At the GW (G₀W₀@r²SCAN) level, beta-Mn2V2O7 (C2/m) shows a calculated min. direct gap of 2.01 eV, a calculated band gap in the presence of spin-orbit coupling of 1.95 eV, an absolute energy difference between the majority- and minority-spin VBMs of 2.30 eV, an energy separation between the spin-up and spin-down conduction band minima of 0.33 eV, a quasiparticle weight at the valence band maximum of 0.67 and a quasiparticle weight at the conduction band minimum of 0.67. Measurements on Mn2V2O7 (C2/m) find a band gap of 1.75 eV (beta, monoclinic thortveitite-like, powder, UV-vis diffuse reflectance). Measurements on Mn2V2O7 (phase not stated) find a smallest direct gap of 1.75 eV (film, optical direct transition).

According to HSE06, monoclinic Al(OH)2I·2H2O (C2/c, #15) has a calculated min. direct gap of 5.53 eV, a calculated band gap in the presence of spin-orbit coupling of 5.26 eV and a calculated SOC-corrected minimum direct gap of 5.26 eV.

According to HSE06, tetragonal Ba1 Hf1 S1 Se2 (P4/mmm, #123) has a calculated min. direct gap of 1.44 eV, a calculated band gap in the presence of spin-orbit coupling of 0.90 eV and a calculated SOC-corrected minimum direct gap of 1.21 eV.

According to HSE06, lithium niobate-type ZnGeO3 has a calculated min. direct gap of 3.68 eV and a calculated band gap in the presence of spin-orbit coupling of 3.67 eV.

At the HSE06 level, orthorhombic Ag5 Se4 Y1 (Immm, #71) shows a calculated min. direct gap of 0.55 eV, a calculated band gap in the presence of spin-orbit coupling of 0.53 eV and a calculated SOC-corrected minimum direct gap of 0.53 eV.

According to HSE06, triclinic C18H18N2O6 (P-1, #2) has a calculated min. direct gap of 4.03 eV and a calculated band gap in the presence of spin-orbit coupling of 4.03 eV.

According to r2SCAN, cubic Lu1 O6 Ra2 Ta1 (Fm-3m, #225) has a calculated min. direct gap of 4.03 eV and a calculated band gap in the presence of spin-orbit coupling of 3.84 eV.

According to HSE06, monoclinic Ge2 Se6 Tl3 U1 (C2/m, #12) has a calculated min. direct gap of 1.58 eV.